Simulation summary

formula; symmetry; case; functional; remark; result; expt.
In2GaSb2Bi; Cm; -; revPBE+D3(BJ); "doubtful: the pseudopotential, basis or grid may have caused an error; without LO-TO splitting"; highest-frequency Γ mode without LO–TO splitting 260 cm⁻¹; -
monoclinic CdHgBr₄; C2/m; -; PBEsol0; -; calculated Eg 3.26 eV; -
rhombohedral Ce₂SrPbO₆; R3; -; HSEsol; -; calculated Eg 3.55 eV; -
InSb; -; (001) biaxial strain, ε = +2%; PBEsol; "doubtful: differences from other cells or methods may come from unequal k-meshes, smearings or other settings; without LO-TO splitting"; highest-frequency Γ mode without LO–TO splitting 170 cm⁻¹; unstrained InSb (zinc blende, F-43m): highest zone-centre phonon = 180 cm⁻¹ (Raman spectroscopy)
cubic Cr₂AuO₄; Fd-3m; -; PBE+U; -; heat of formation -1.63 eV atom⁻¹; -
GeSi2O6; C222; -0.5% biaxial strain in the (001) plane; PBE; -; effective mass of electrons 0.54 m_e; -
monoclinic TaSbO₅; Pm; -; MACE-MPA-0 (machine-learned potential); doubtful; "arithmetic mean of the Voigt and Reuss shear moduli 78.63 GPa; polycrystalline Young's modulus (Hill) 206.3 GPa; Poisson's ratio (Voigt–Reuss–Hill average) 0.312; longitudinal sound velocity vl (polycrystalline) 6.714 km s⁻¹; polycrystalline shear wave velocity 3.511 km s⁻¹; Debye characteristic temperature from elastic data 482.5 K"; -
NdNiPdAl3; P63/mmc; -1% biaxial strain in the (0001) plane; SevenNet-0 (machine-learned potential); -; "E(ε) − E(0) 1.978 meV per atom; avg. in-plane stress (+ = tension) -1.854 GPa"; -
rhombohedral SnSi₄C₅; R3m; at a pressure of 12 GPa; PET-MAD-S 1.6 (machine-learned potential); -; average volume per atom 10.9 A^3/atom; -
cubic LiPt₂Ge; Fm-3m; -; SevenNet-l3i5 (machine-learned potential); doubtful: the cell is unstable against strain in DFT; "elastic modulus C11 80.39 GPa; elastic modulus C12 151.8 GPa; elastic modulus C44 52.88 GPa"; -
trigonal Al₃As₂Sb; P3m1; -; r2SCAN; -; heat of formation -0.46 eV atom⁻¹; -
fluorite CaF₂; -; -; GW (G0W0@PBE); -; calculated lowest direct bandgap 10.64 eV; smallest direct gap = 12.1 eV (far-UV reflectance)